Computed values

compound; space group; system; method; remark; result; measured
CsNpCuS3; Cmcm; -; GGA-PBEsol; -; volume 24.9 Å³/atom; volume = 25.55 Å³/atom (100 K, diffraction)
gray As; R-3m; -2.4% biaxial strain in the (0001) plane; LDA; doubtful: it relaxed to a cell whose proportions differ from the given one's by over 8%; lowest optical phonon at the zone centre (negative if imaginary) 187.4 cm⁻¹; -
Cs2HfClBr5; #107; -; PET-OMat-S (machine-learned potential); -; volume 38.7 Å³/atom; -
AlB2N2As; #42; -; TASK; doubtful; hole mass (harmonic mean over directions) 0.708 m_e; -
ScPb2TaO6; P21/c; -; GGA-PBEsol; -; bulk modulus 169 GPa; -
Cr2Zn2CoNi; Amm2; -; PET-OMat-S (machine-learned potential); -; volume 12.0 Å³/atom; -
MnCo3Fe2Ni2; P-4m2; -; PBEsol+SOC; not the ground state; "density of states within about 0.2 eV of the Fermi level 1.132 states/eV per atom; largest spin moment on one atom 2.216 μB; largest orbital moment on one atom, in size 0.063 μB"; -
Cs2NaSbF6; #225; -; PBE0; -; calculated band gap 6.22 eV; -
Zn4SSe2Te; #25; -; WC; -; volume 23.4 Å³/atom; -
CaRuO4; #141; -; MACE-MPA-0 (machine-learned potential); without LO-TO splitting; highest zone-center phonon 822 cm-1; -
C9H5N; P-1; at 0.5 GPa; HSE06+D3(BJ); doubtful: the cell isn't fully relaxed; calculated band gap 3.89 eV; -
In2ZrCl6; #162; at 6 GPa; rev-vdW-DF2; -; volume 24.8 Å³/atom; -